Calculations on rhombohedral Br3 Ga1 Na1 (space group #148) with DFT-r2SCAN yield a highest vibration at Γ, without the longitudinal shift of 315 cm⁻¹, a strongest Raman line between 120 and 400 cm⁻¹ of 164 cm⁻¹, a scattering efficiency of the strongest Raman line between 120 and 400 cm⁻¹ of 378.5 10⁻⁹ per cm and steradian, a scattering efficiency of all the Raman lines between 120 and 400 cm⁻¹, longitudinal ones aside of 442.3 10⁻⁹ per cm and steradian and a share of the strongest Raman line between 120 and 400 cm⁻¹ in the spectrum's area of 41 %.
With DFT-PBEsol, we obtain for rhombohedral Dy1 Na1 O6 Ti2 (space group #146) a largest longitudinal piezoelectric stress coefficient of 5.05 C/m², a largest longitudinal piezoelectric strain coefficient of 43.3 pC/N, a largest longitudinal piezoelectric voltage coefficient of 74.2 mV m/N, a largest piezoelectric shear coefficient of 85.0 pC/N, a hydrostatic piezoelectric coefficient of 21.6 pC/N and a largest coupling of a longitudinal thickness vibration of 28.2 %.
With the learned potential PET-MAD, at its own relaxed structure and not DFT's, we obtain for HfTiTeSe (space group P4mm) a volume in a learned potential, at its own relaxed structure of 22.16 Å³ per atom, a formation energy in a learned potential, at its own relaxed structures of -1.060 eV per atom and an energy above rivals in a learned potential, at its own relaxed structures of 3 meV per atom.
Calculations on AcCoPb2 (space group Cmcm) with DFT-PBEsol yield a net moment of 0.00 μB per atom.
Calculations on orthorhombic F2 Ge1 Mg1 O2 (space group #65) with DFT-r2SCAN yield a net moment of 0.00 μB per atom.
Calculations on monoclinic I4 In2 Zn1 (space group #4) with DFT-HSE06 yield a theoretical least direct gap of 2.81 eV.
Calculations on hexagonal rubidium fluoride (space group #194) with DFT-r2SCAN yield a net moment of 0.00 μB per atom.
Calculations on rhombohedral O2 Sr1 Tl2 (space group #166) with r2SCAN+rVV10 yield a hole mass in the heaviest direction of 1.09 mₑ, a holes' distance to the next band at their edge of 1.12 eV, an electrons' least distance to the next band, among the states near their edge of 3.62 eV, a holes' least distance to the next band, among the states near their edge of 0.89 eV, a distance from the electrons' edge to the other spin's of 0.00 eV and a distance from the holes' edge to the other spin's of 0.00 eV.
With DFT-HSE06, we obtain for Na2CS3 (space group C2/c) a theoretical least direct gap of 2.57 eV.
With r2SCAN+rVV10, we obtain for In2ICl (space group R-3m) a mean electron mass of 0.33 electron masses.
Calculations on hexagonal Li1 Rh3 Ru1 Y1 (space group #186) with DFT-r2SCAN yield a density of 8.54 g/cm³, a cohesive energy of 5.07 eV/atom and a states at Fermi level of 0.777 per eV per atom.
With r2SCAN+rVV10, averaged at 300 K, we obtain for chalcostibite CuSbS2 (space group Pnma) a mean hole mass of 2.33 mₑ.
With r2SCAN+rVV10, from the Fermi surface, we obtain for tetragonal Ca3 In4 N2 (space group #139) a mean plasma frequency of 4.99 eV.
Calculations on orthorhombic F7 K1 Lu2 (space group #65) with DFT-HSE06 yield a theoretical least direct gap of 8.64 eV.
With DFT-r2SCAN, we obtain for trigonal Ga4 K2 Na6 Ni3 (space group #164) a net moment of 0.00 μB per atom.
With r2SCAN+rVV10, we obtain for orthorhombic Ba2 F4 Na2 Te1 (space group #65) an energy of formation of -3.17 eV per atom.
With DFT-r2SCAN, we obtain for Li3H2 (space group R-3m) a phonon-limited resistivity at 300 K along the best direction of 11.33 μΩ cm.
With DFT-PBEsol, we obtain for AcCuBi2 (space group P4/nmm) a spin polarisation of the current, negative for the minority spin of 0.0 % and a ratio of the middle to the lowest plasma frequency of 2.7.
Calculations on rhombohedral Ag1 Cd1 N3 O6 (space group #146) with DFT-r2SCAN yield a density of 2.74 g/cm³, an energy above competing phases of 171 meV/atom and a cohesive energy of 3.52 eV/atom.
With DFT-r2SCAN, we obtain for NaPbSnH (space group P3m1) a volume of 26.0 Å³ per atom.
Calculations on tetragonal thorium nitride fluoride (space group #129) with r2SCAN+rVV10 yield an energy of formation of -3.17 eV per atom.
With DFT-HSE06, we obtain for cubic thallium hexafluoroaluminate (space group #225) an electronic permittivity of 2.89, a lowest optical vibration at Γ of -74 cm⁻¹ and a highest vibration at Γ, with the longitudinal shift of 611 cm⁻¹.
Calculations on trigonal In3 Lu1 Y4 (space group #162) with DFT-r2SCAN (remark: the magnetic order is undecided) yield a largest atomic moment of 0.07 μB, a magnetisation of 0.04 T, a size of the spin polarisation at Fermi level of 29 % and a lead of parallel spins over the best other order of 2 meV per magnetic atom.
With DFT-r2SCAN, we obtain for NdTiNbO6 (space group P21/c) a static permittivity of 56.3. Experimentally, NdTiNbO6 (aeschynite, Pnma) has a static permittivity of 52 (ceramic, at microwave frequency).
With DFT-r2SCAN, we obtain for trigonal Al1 C1 O1 Sc1 (space group #164) a density of 3.56 g/cm³ and an energy above competing phases of 38 meV/atom.
With DFT-r2SCAN, we obtain for orthorhombic H1 Rh1 Sc1 (space group #51) an energy of formation of -0.80 eV per atom.
With DFT-r2SCAN, we obtain for BaTaNbO6 (space group P-1) a density of 6.74 g/cm³, an energy above competing phases of 1 meV/atom and a cohesive energy of 6.92 eV/atom.
With DFT-PBEsol, we obtain for rhombohedral C1 Hf2 N1 (space group #166) a resistivity at 300 K of 10.1 μΩ cm.
With DFT-r2SCAN, we obtain for orthorhombic Ga1 Li1 Mg1 (space group #62) (spin polarization neglected) a density of 3.18 g/cm³, a cohesive energy of 2.27 eV/atom and a states at Fermi level of 0.197 per eV per atom.
Calculations on rhombohedral osmium diboride (space group #166) with DFT-r2SCAN yield a volume of 9.0 Å³ per atom. In experiments on OsB2 (Pmmn), the volume is 9.18 Å³/atom (diffraction).
With r2SCAN+rVV10, we obtain for LaAuSb2 (space group P4/nmm) a net moment of 0.00 μB per atom.
With G0W0 with the Bethe-Salpeter equation (from r2SCAN), we obtain for trigonal Mo1 O6 Sc2 (space group #149) a theoretical optical gap by G0W0 and the Bethe-Salpeter equation of 3.06 eV, an energy of the lowest direct exciton by G0W0 and the Bethe-Salpeter equation of 3.06 eV and a theoretical binding energy of the exciton that the optical gap counts of 0.59 eV.